First-principles data

ordered Hf0.5Ti1.5P (I4mm)
functional: PET-OMat-S (machine-learned potential)
elastic constant C44: 87.57 GPa
Poisson's ratio (Hill average): 0.254
longitudinal speed of sound in a polycrystal: 6.227 km/s
transverse speed of sound in a polycrystal: 3.575 km/s
elastic Debye temperature: 474.3 K

neodymium aluminum silicide (NdAlSi2) (P-3m1), (0001) biaxial strain, ε = +0.8%
functional: HSE06
calculated band gap: 0.00 eV

GeSi2TaW2 (Amm2), P = 5 GPa
functional: HSEsol
volume: 14.4 Å³ per atom

Pt3Se6Te2Zr (P3m1)
functional: MS-PBEl
density of states within about 0.4 eV of the Fermi level: 0.282 states/eV per atom

ordered AlAs0.75Sb0.25 (R3m), ε = +2% along [0001], all other strain components zero
functional: LAK
calculated band gap: 1.18 eV

niobium aluminum nitride (Nb3AlN2) (P6_3/mmc), -3% biaxial strain parallel to (0001), zero out-of-plane strain
functional: SCAN+rVV10
density of states within about 0.4 eV of the Fermi level: 0.600 states/eV per atom

AgSSb (Pnma)
functional: PBEsol
remark: without LO-TO splitting
highest zone-center phonon frequency: 341 cm⁻¹

V5Mo4 (P-3m1), on the lattice of Nb5Mo4
functional: PET-OMat-S (machine-learned potential)
bulk modulus: 91 GPa

C7H13ClN2O5 (P2_1/c), +2.4% shear, axes [001] and [010]
functional: PBE0
calculated band gap: 6.91 eV

NiSSi (Pca2_1), same cell size and shape as PtSiS
functional: PBEsol+DMFT
calculated band gap: 0.39 eV

Mn3Pt intermetallic (P6_3/mmc)
functional: MACE-MPA-0 (machine-learned potential)
formation energy: -0.19 eV per atom

Al3GaN2P2 (P3m1), (11-20) biaxial strain, ε = -0.75%
functional: WC
calculated band gap: 0.00 eV

CuO (cupric oxide) (P4_2/mmc), (110) biaxial strain, ε = +2.25%
functional: PBEsol
volume: 10.8 Å³ per atom
experiment: unstrained CuO (C2/c): volume = 10.13 Å³/atom (diffraction)

magnesium copper aluminum sulfide (Mg2CuAlS4) (I-42m)
functional: PET-OMat-S (machine-learned potential)
formation energy: -1.11 eV per atom

Pd2PtAuZn intermetallic (Cmcm)
functional: HSE12s
calculated band gap: 0.00 eV

CuLi2S2Se2Ta (Fmm2)
functional: r2SCAN
calculated band gap: 1.17 eV

barium calcium cadmium antimonide (BaCaCdSb2) (Cmc2_1)
functional: PBEsol+D3
hole mass (harmonic mean over directions): 0.182 m_e

Ni7AuIn4 (P-6m2)
functional: PBEsol
volume: 14.3 Å³ per atom

LuNb2Al4 (I4/mmm)
functional: HSEsol
lowest optical phonon at the zone centre (negative if imaginary): 99.91 cm⁻¹

LiNi2 intermetallic (Pnma), same cell size and shape as MgNi2
functional: HSE12s
density of states within about 0.4 eV of the Fermi level: 0.266 states/eV per atom
spin polarisation near the Fermi level: -9.13 %
largest spin moment on one atom: 1.045 μB

Pb3SSnTe3 (P3m1)
functional: mBEEF
remark: doubtful: this method may have relaxed the cell to another structure than the given one
mean electron effective mass: 0.94 electron masses

HfS2SeTe3Zr2 (P1), ordered Cm structure with 31% unlike-atom pairs
functional: r2SCAN
calculated band gap: 0.00 eV

Lu6In2O (Fm-3m)
functional: r2SCAN
density of states within about 0.2 eV of the Fermi level: 0.891 states/eV per atom

Cs4KCuO2Te (P4/mmm)
functional: evGW0@r2SCAN
calculated band gap: 1.99 eV